With r²SCAN, we obtain for Zr₆InZn [#200] a ρ of 7.001 g cm⁻³, an average nearest-neighbor distance of 2.836 angstrom, a cell length a of 5.567 angstrom and an average nearest-neighbor distance at the 12-coordinate Zn site of 3.103 angstrom.

Calculations on MgAg₂SnS₄ [#121] with r²SCAN yield a ρ of 4.231 g cm⁻³, an average nearest-neighbor distance of 2.458 angstrom, a cell length a of 5.656 angstrom, a lattice constant c of 11.95 angstrom and an average nearest-neighbor distance at the 4-coordinate S site of 2.497 angstrom.

With r²SCAN, we obtain for ZnPbSn₂P₃Sb [#1] a ρ of 5.480 g cm⁻³, an average nearest-neighbor distance of 2.537 angstrom, a cell length a of 6.008 angstrom, a cell length b of 6.191 angstrom, a lattice constant c of 6.886 angstrom and an average nearest-neighbor distance at the 4-coordinate Pb site of 2.882 angstrom.

Calculations on Nd₃SnN [#221] with PBEsol yield a ρ of 8.148 g cm⁻³, an average nearest-neighbor distance of 2.635 angstrom, a cell length a of 4.866 angstrom and an average nearest-neighbor distance at the 12-coordinate Sn site of 3.441 angstrom. As measured, it has a = 4.947 Å (X-ray powder diffraction).

Calculations on Ti2Ta5Hf [I4/mmm] with PBEsol yield a ρ of 13.83 g cm⁻³, an average nearest-neighbor distance of 2.843 angstrom, a cell length a of 6.558 angstrom, a lattice constant c of 6.581 angstrom and an average nearest-neighbor distance at the 8-coordinate Hf site of 2.843 angstrom.

Calculations on Ta₄AlC₂As [#187] with r²SCAN yield a ρ of 12.35 g cm⁻³, an average nearest-neighbor distance of 2.332 angstrom, a cell length a of 3.208 angstrom, a lattice constant c of 12.82 angstrom and an average nearest-neighbor distance at the 12-coordinate Al site of 3.030 angstrom.

Calculations on Lu₂Mn₃NiGe₄ [#21] with PBEsol yield a ρ of 9.251 g cm⁻³, an average nearest-neighbor distance of 2.480 angstrom, a cell length a of 5.478 angstrom, a cell length b of 10.33 angstrom, a lattice constant c of 5.480 angstrom and an average bond length from Mn to its 4 closest atoms of 2.354 angstrom.

With r²SCAN, we obtain for MgZr₃C [#221] a ρ of 5.300 g cm⁻³, an average nearest-neighbor distance of 2.489 angstrom, a cell length a of 4.597 angstrom and an average nearest-neighbor distance at the 6-coordinate C site of 2.298 angstrom.

With r²SCAN, we obtain for SrPd₃PtAg [#160] a ρ of 10.65 g cm⁻³, an average nearest-neighbor distance of 2.839 angstrom, a cell length a of 5.398 angstrom, a lattice constant c of 13.15 angstrom, an average bond length from Pd to its 6 closest atoms of 2.696 angstrom and an average bond length from Pt to its 6 closest atoms of 2.690 angstrom.

Calculations on BaAg3Si [I4mm] with PBEsol yield a ρ of 7.293 g cm⁻³, an average nearest-neighbor distance of 2.696 angstrom, a cell length a of 4.697 angstrom, a lattice constant c of 10.09 angstrom and an average nearest-neighbor distance at the 5-coordinate Si site of 2.528 angstrom.

With r²SCAN, we obtain for Ta₂RuRh [#225] a ρ of 14.82 g cm⁻³, an average nearest-neighbor distance of 2.741 angstrom, a cell length a of 6.330 angstrom and an average nearest-neighbor distance at the 8-coordinate Ta site of 2.741 angstrom.

Calculations on W₂NbVTe₈ [#44] with r2SCAN+rVV10 yield a ρ of 8.035 g cm⁻³, an average nearest-neighbor distance of 2.732 angstrom, a cell length a of 3.600 angstrom, a cell length b of 28.29 angstrom, a lattice constant c of 6.221 angstrom and an average bond length from V to its 6 closest atoms of 2.726 angstrom.

With r2SCAN+D3(BJ), we obtain for NbMoSSe₃ [#156] a ρ of 6.149 g cm⁻³, an average nearest-neighbor distance of 2.518 angstrom, a cell length a of 3.350 angstrom, a lattice constant c of 12.72 angstrom and an average nearest-neighbor distance at the 6-coordinate Mo site of 2.534 angstrom.

Calculations on Cd₂HgMgTe₄ [#25] with HSE06 yield a ρ of 5.705 g cm⁻³, an average nearest-neighbor distance of 2.820 angstrom, a cell length a of 4.631 angstrom, a cell length b of 9.237 angstrom, a lattice constant c of 6.533 angstrom and an average nearest-neighbor distance at the 4-coordinate Te site of 2.831 angstrom.

With r²SCAN, we obtain for SrAl₂Y [#225] a ρ of 3.601 g cm⁻³, an average nearest-neighbor distance of 3.256 angstrom, a cell length a of 7.519 angstrom and an average nearest-neighbor distance at the 8-coordinate Al site of 3.256 angstrom.

With r²SCAN, we obtain for half-Heusler ScPdSb (+1.5% biaxial strain parallel to (001)) a ρ of 6.986 g cm⁻³, an average nearest-neighbor distance of 2.763 angstrom, a shortest bond length from Sc to its first coordination sphere of 2.763 angstrom, a d_max from Sc to its first coordination shell of 2.763 angstrom and a strain perpendicular to the (001) plane of -1.466 %.

Calculations on FeCo₃Ga₄ [#123] with r²SCAN (remark: doubtful) yield a ρ of 8.862 g cm⁻³, an average nearest-neighbor distance of 2.480 angstrom, a cell length a of 2.835 angstrom, a lattice constant c of 11.92 angstrom and an average nearest-neighbor distance at the 14-coordinate Fe site of 2.745 angstrom.

With PBEsol, we obtain for Ta3Pt [Pm-3n] a ρ of 18.10 g cm⁻³, an average nearest-neighbor distance of 2.643 angstrom, a cell length a of 5.135 angstrom and an average bond length from Ta to its 14 closest atoms of 2.984 angstrom.

With r²SCAN, we obtain for Ni₃In₂Au [#191] a ρ of 10.05 g cm⁻³, an average nearest-neighbor distance of 2.591 angstrom, a cell length a of 5.136 angstrom, a lattice constant c of 4.361 angstrom and an average nearest-neighbor distance at the 6-coordinate Au site of 2.568 angstrom.

With r²SCAN, we obtain for NbAl₅ [#182] a ρ of 3.933 g cm⁻³, an average nearest-neighbor distance of 2.787 angstrom, a cell length a of 4.976 angstrom, a lattice constant c of 8.968 angstrom and an average nearest-neighbor distance at the 12-coordinate Nb site of 2.829 angstrom.

With r²SCAN, we obtain for NiAs-type RhBi a ρ of 12.32 g cm⁻³, an average nearest-neighbor distance of 2.777 angstrom, a cell length a of 4.131 angstrom, a lattice constant c of 5.688 angstrom and an average nearest-neighbor distance at the 6-coordinate Bi site of 2.777 angstrom. Experiment gives it a density of 12.65 g/cm³ (pycnometric) and a = 4.089, c = 5.664 Å (NiAs type, 293 K).

Calculations on ScNb2B6 [P6/mmm] with r²SCAN yield a ρ of 5.823 g cm⁻³, an average nearest-neighbor distance of 2.010 angstrom, a cell length a of 5.375 angstrom, a lattice constant c of 3.370 angstrom and an average nearest-neighbor distance at the 12-coordinate Sc site of 2.462 angstrom.

With r²SCAN, we obtain for Zr₄PtZn [#65] a ρ of 8.552 g cm⁻³, an average nearest-neighbor distance of 2.908 angstrom, a cell length a of 4.599 angstrom, a lattice constant c of 4.630 angstrom and an average nearest-neighbor distance at the 12-coordinate Zr site of 3.108 angstrom.

With r²SCAN, we obtain for Si₃C [#44] a ρ of 2.670 g cm⁻³, an average nearest-neighbor distance of 2.001 angstrom, a cell length a of 3.414 angstrom, a cell length b of 11.51 angstrom, a lattice constant c of 6.093 angstrom and an average nearest-neighbor distance at the 4-coordinate Si site of 2.214 angstrom.